Calculated properties

- IrNb3 (space group Pm-3n): SOGGA average volume per atom 16.5 A^3/atom; vs observed: volume = 16.92 Å³/atom (diffraction)
- CNb (space group F-43m): HISS average volume per atom 13.8 A^3/atom; vs observed: CNb (Fm-3m): volume = 11.16 Å³/atom (diffraction)
- NbO8TaY2 (space group P2): GGA-PBEsol average volume per atom 12.1 A^3/atom
- EuIO (space group P4/nmm): r²SCAN+D3(BJ) average volume per atom 24.6 A^3/atom; vs observed: volume = 24.41 Å³/atom (diffraction)
- CuNa2S4Sb (space group Amm2), under biaxial strain of -1.5% in the (001) plane: r²SCAN average volume per atom 24.8 A^3/atom
- AlCoMg2 (space group P6_3/mmc): AM05 average volume per atom 16.4 A^3/atom
- Hg3CdS4 (space group Amm2): Stillinger-Weber (force field) average volume per atom 25.1 A^3/atom
- CdHgSeTe (space group P3m1), +1.2% uniaxial strain parallel to [1-100]: SOGGA average volume per atom 31.2 A^3/atom
- Ge3PtSSe3 (space group Cm): r²SCAN (remark: doubtful: it relaxed to a cell whose proportions differ from the given one's by over 8%) average volume per atom 24.8 A^3/atom
- Hf2NiSi2 (space group C2/m): GGA-PBEsol average volume per atom 15.3 A^3/atom
- CK2N2 (space group C2/m): optB86b-vdW average volume per atom 17.7 A^3/atom
- MnMo7 (space group P4/mmm), under biaxial strain of +0.8% in the (100) plane: SevenNet-l3i5 (machine-learned potential) average volume per atom 15.6 A^3/atom
- Cu2S4SnZn (space group Ama2), +2.4% uniaxial strain parallel to [100]: r²SCAN average volume per atom 20.1 A^3/atom; vs observed: unstrained Cu2S4SnZn (I-4): volume = 20.02 Å³/atom (293 K, diffraction)
- Sr2ZnPBi (space group Cmc21), at 4 GPa: r²SCAN average volume per atom 26.9 A^3/atom
- As2AuSrZn (space group I-4m2): GGA-PBEsol average volume per atom 21.1 A^3/atom
- AuH2LiS2 (space group Pm): GGA-PBEsol average volume per atom 15.6 A^3/atom
- F2GaH4Y (space group I4/mmm): r²SCAN average volume per atom 15.1 A^3/atom
- IOSc (space group C2/m): rVV10 average volume per atom 22.7 A^3/atom
- HfReS2Se2 (space group P-3m1): r²SCAN+rVV10 (remark: doubtful) average volume per atom 21.9 A^3/atom
- ReTi8 (space group I4/mmm): HSE12s average volume per atom 16.8 A^3/atom
- Cl2Li5PS4 (space group Amm2), -1.5% uniaxial strain parallel to [010]: GGA-PBEsol average volume per atom 17.9 A^3/atom
- W2HfS2Se2Te2 (space group P3m1): rev-vdW-DF2 average volume per atom 22.3 A^3/atom
- BaPd2Sb2Zr (space group P-3m1), under biaxial strain of -1.5% in the (0001) plane: GGA-PBEsol average volume per atom 23.7 A^3/atom
- Mo3Ta3W2 (space group Pmmm): EAM (force field) average volume per atom 16.5 A^3/atom
- Ni5Ti (space group C2/m): GGA-PBEsol average volume per atom 11.0 A^3/atom
- LaMg5Sr4 (space group P4/mmm): r²SCAN+rVV10 average volume per atom 35.3 A^3/atom
- CoMn4Ni3 (space group Fmm2): r²SCAN average volume per atom 12.0 A^3/atom
- Co2Al3 (space group P-3m1), +2% biaxial strain in the (11-20) plane: MACE-MPA-0 (machine-learned potential) average volume per atom 14.0 A^3/atom
- Ag2BiIn5Ni2 (space group P3m1), under biaxial strain of +3% in the (0001) plane: HSE average volume per atom 21.7 A^3/atom
- AuCuF2Pb2S2 (space group P-4m2): r²SCAN average volume per atom 18.0 A^3/atom
- As2CoMo (space group P6_3/mmc): DFT-LDA average volume per atom 14.5 A^3/atom
- Co6Hf2Sc3Ta (space group Cmmm): r²SCAN+rVV10 average volume per atom 15.4 A^3/atom